DFT results

| crystal | space group | system | theory | remark | result | observed |
|---|---|---|---|---|---|---|
| zinc blende copper monoiodide | - | at a pressure of 2 GPa | HSE06 hybrid DFT | - | calculated E_g (direct) 2.837 eV | CuI (F-43m) at ambient pressure: band gap 2.95 eV (298 K) |
| Ti4GaN2S | #187 | - | r2SCAN+rVV10 | - | formation energy per atom -1.60 eV/atom | - |
| Cs2ScO6Cl | #225 | - | sX-LDA | - | average volume per atom 12.3 A^3/atom | - |
| Cr6Al2GaC3 | #12 | - | r2SCAN meta-GGA | doubtful | formation energy per atom -0.06 eV/atom | - |
| AgLaCuGa2 | #119 | - | GGA-PBEsol | without LO-TO splitting | top zone-centre optical mode 219 cm^-1 | - |
| NbRhAl2 | #123 | - | GGA-PBEsol | without LO-TO splitting | top zone-centre optical mode 379 cm^-1 | - |
| WRh2 | #71 | - | GGA-PBEsol | - | bulk modulus K 314 GPa | - |
| NaAgCdSnS4 | #82 | - | vdW-DF3-opt2 | - | effective mass of electrons 0.17 m0 | - |
| Li2Cu2TiS4 | #121 | - | HISS | doubtful | effective mass of electrons 2.83 m0 | - |
| LaAu2AgZn2 | #164 | - | MACE-MPA-0 (machine-learned potential) | - | bulk modulus K 70 GPa | - |
| ordered Sn0.25Si0.25Ge0.5 | #156 | biaxially strained by +1% in the (0001) plane | r2SCAN meta-GGA | - | lattice constant a 4.149 Å; unit cell dimension c 6.798 Å; mass per unit volume 4.785 g cm⁻³; avg. NN distance r_NN 2.510 Å; d_min(Si–first shell) 2.505 Å; maximum distance from Si to its first-shell neighbors 2.612 Å | - |
| SrGaAlTe4 | P4/nbm | - | r2SCAN+D3(BJ)-ATM | doubtful | orientationally averaged electronic relative permittivity ε_r,∞ 7.216; long-wavelength index of refraction (isotropic average) 2.686 | - |
| ordered Sc2In0.5Ga0.5N | #187 | - | GGA-PBEsol | - | frequency of the lowest Γ-point optical mode (negative values denote imaginary frequencies) 71.58 cm^-1; phonon-limited in-plane resistivity ρ_ab at 300 K 22.93 uOhm cm; electron-phonon coupling constant λ 0.643; electron mean free path at 300 K 4.672 nm | - |
| CaSb2ZrO6 | #146 | - | GGA-PBEsol | - | elastic modulus C33 38.66 GPa; elastic modulus C44 18.41 GPa; ν_VRH 0.216; longitudinal sound velocity v_l (polycrystalline) 3.588 km s⁻¹; polycrystalline transverse sound velocity 2.160 km s⁻¹; Θ_D (elastic) 283.0 K | - |
| Hg3STe2 | #36 | - | Stillinger-Weber (force field) | - | Θ_D (elastic) 151.0 K | - |
| Bi2Se2Te | C2/m | - | vdW-DF | - | average volume per atom 34.7 A^3/atom | Bi2Se2Te (R-3m): volume 29.43 Å³/atom (diffraction) |